Calculated properties

DFT (PBEsol) gives trigonal Cl2Li2N2NbTa [P3m1] (superlattice with a 2 + 2 repeat) a formation energy of -0.9 eV/atom.

optB88-vdW gives LaPd2GaSb [P4/nmm] (1 + 1 superlattice) a D(E) averaged from about 0.4 eV below to about 0.4 eV above EF of 0.477 states/eV per atom.

Stillinger-Weber (force field) predicts that tetragonal SeTeZn2 [P-4m2] has an atomic volume of 26 Å³/atom.

PET-OMat-S (machine-learned potential) predicts that FeMnB2 [Pmn21] has a K0 of 243 GPa.

DFT (LDA) gives trigonal Hg2STe2Zn [P3m1] an atomic volume of 28 Å³/atom.

DFT (PBEsol) gives trigonal Hf3O2Zr3 [P321] (superlattice with a 1 + 1 repeat) an atomic volume of 17 Å³/atom.

DFT (PBE) gives monoclinic AlAsGaSb [Pm] (superlattice with a 1 + 1 repeat) an isotropic shear modulus μ (Hill approximation) of 31.58 GPa and a polycrystalline Young's modulus (Hill) of 79.15 GPa.

DFT (r2SCAN) gives monoclinic Ag2Cu2NiPdSn2 [Pm] (superlattice with a 1 + 1 repeat) (remark: doubtful: it includes the strain energy of another functional's geometry) a formation energy of 0.0 eV/atom.

PW91 gives Sn2SiGe [P2/c] (2 + 2 superlattice) a D(E) averaged from about 0.4 eV below to about 0.4 eV above EF of 0.189 states/eV per atom.

PET-OMat-S (machine-learned potential) gives a two-dimensional structure of Bi2SeTe2 (remark: doubtful: it includes the strain energy of another functional's geometry) a formation energy of -0.3 eV/atom.

DFT (PBE) gives trigonal AlBiInP [P3m1] a D(E) averaged from about 0.4 eV below to about 0.4 eV above EF of 0.259 states/eV per atom.

DFT (r2SCAN) gives A15 Nb3Sn [Pm-3n] a formation energy of -0.2 eV/atom. Experimentally, NbSn0.3333 (alloy, Pm-3n) has a formation enthalpy of -21.59 kJ/mol (298 K, Knudsen effusion mass spectrometry at high temperature).

r2SCAN+D3(BJ) gives a two-dimensional structure of SSb2SeTe (remark: doubtful) an IP of 6.0 eV.

DFT (PBEsol) predicts that hexagonal Fe4Sb2SeTe [P-6m2] (superlattice with a 2 + 2 repeat) has a D(E) averaged from about 0.4 eV below to about 0.4 eV above EF of 0.954 states/eV per atom, a spin polarization ratio near the Fermi energy of -29.70 % and a maximum atom-resolved spin moment of 1.522 μ_B.

DFT (PBEsol) gives monoclinic Ge2Ni2PtRuSi2 [Pm] (superlattice with a 1 + 1 repeat) a formation energy of -0.5 eV/atom.

MACE-MPA-0 (machine-learned potential) predicts that orthorhombic Cd3MgS2Se2 [Cmm2] (superlattice with a 1 + 1 repeat) has a formation energy of -0.8 eV/atom.

DFT (PBE) gives cubic AsCoMn [F-43m] an atomic volume of 14 Å³/atom.

HSE06@PBE predicts that a two-dimensional structure of O2Pt (bilayer, one layer rotated by 180°, O over deeper-lying O) has an IP of 8.2 eV.

DFT (PBEsol) predicts that orthorhombic Ge2NbTi [Pmmm] has a volumetric mass density of 7.417 g/cm3, a mean NN distance of 2.622 Å, a cell length a of 3.612 Å, a lattice parameter b of 3.800 Å, a cell length c of 4.665 Å and an average bond length from Nb to its 12 closest atoms of 2.860 Å.

SCAN gives a two-dimensional structure of CGe a calculated VBM–CBM gap of 2.3 eV.

DFT (PBE) gives MoWB4 [P-6m2] (2 + 2 superlattice) a D(E) averaged from about 0.4 eV below to about 0.4 eV above EF of 0.267 states/eV per atom.

hybrid DFT (HSE06) gives orthorhombic MnPtTe2 [Pmma] a maximum atom-resolved spin moment of 4.027 μ_B.

hybrid DFT (HSE06) predicts that a sheet of MoSSe (two layers, parallel, Se over a hollow) has a calculated VBM–CBM gap of 1.4 eV.

GFN1-xTB (tight binding) predicts that tetragonal GeSiSn6 [P-4m2] (superlattice with a 2 + 2 repeat) has an atomic volume of 31 Å³/atom.